DFT results

Task: estimate the DFT (PBEsol) result for AlGa5P3As3 (Cm).
Answer: bulk modulus 77 GPa

Task: estimate the PET-OMat-S (machine-learned potential) result for Ti2Mo2CN (I-4m2).
Answer: bulk modulus 192 GPa

Task: estimate the MACE-MPA-0 (machine-learned potential) result for ZrN (zirconium nitride) (No. 194).
Answer: bulk modulus 226 GPa
As measured, ZrN (Fm-3m) has a bulk modulus of 248 GPa.

Task: estimate the DFT (PBE) result for LaSi₂TaO₈ (No. 119).
Answer: bulk modulus 178 GPa